First-principles data

rhombohedral ordered InP0.2Sb0.8 (R3m) (-0.75% uniaxial strain along [0001]) was studied in DFT-PBE, where its volume per atom equals 34 Å3/atom.
rhombohedral Hf2Ti2CN3 (R3m) (+2% biaxial strain in the (0001) plane, other dimensions held) was studied in DFT-PBE, where its density of states within about 0.2 eV of the Fermi energy equals 0.393 states/eV per atom, its total energy per atom referenced to zero strain equals 15.64 meV per atom and its mean in-plane stress (negative in compression) equals 11.30 GPa.
Within DFT-PBE, trigonal Au5CoSn6 (P-3m1) is found to have a density of states within about 0.4 eV of the Fermi energy of 0.471 states/eV per atom.
Within DFT-PBEsol, hexagonal Nb3MnSe6 (P6322) is found to have a magnetization M of 0.4 Bohr magnetons per atom.
Within DFT-PBE, rhombohedral GaO (R3m) is found to have a density ρ of 4.967 g/cc, a mean distance to the closest neighbouring atom of 2.103 Å, an a of 3.433 Å, a lattice parameter c of 8.425 Å and a mean distance d_avg of the 4 nearest atoms from the Ga site of 2.103 Å.
Heusler LiAg2Sn was studied in PET-MAD-S 1.6 (machine-learned potential), where its volume per atom equals 18 Å3/atom. In the lab, it shows a volume of 17.90 Å³/atom (293 K, diffraction).
orthorhombic GeHfO4 (Cmmm) was studied in DFT-PBE, where its harmonic mean of the directional hole effective masses equals 1.714 m_0, its G_VRH equals 110.2 GPa, its E_Hill equals 281.0 GPa, its Poisson's ratio (Voigt–Reuss–Hill average) equals 0.274 and its polycrystalline P-wave velocity equals 6.768 km/s.
hexagonal NbMoN2 (P-6m2) (+2% biaxial strain in the (0001) plane) was studied in SevenNet-0 (machine-learned potential), where its volume per atom equals 11 Å3/atom.
WMoO6 (P4/mmm) (at 5 GPa) was studied in DFT-r2SCAN, where its change in cell volume equals -1.957 %.
rhombohedral HfNbCSi (R3m) was studied in PET-OMAD-S (machine-learned potential), where its C44 equals 43.69 GPa, its Poisson's ratio (Voigt–Reuss–Hill average) equals 0.347, its polycrystalline P-wave velocity equals 5.240 km/s, its transverse sound velocity vt of the polycrystalline aggregate equals 2.534 km/s and its Debye temperature from elastic wave velocities equals 347.6 K.
Within PBE+U, hexagonal CsFeGeO4 (P63) is found to have a magnetization M of 0.0 Bohr magnetons per atom.
Within MACE-MPA-0 (machine-learned potential), cubic FePtNi2 (Fm-3m) (remark: without LO-TO splitting) is found to have a highest Γ-point phonon frequency of 201 cm^-1.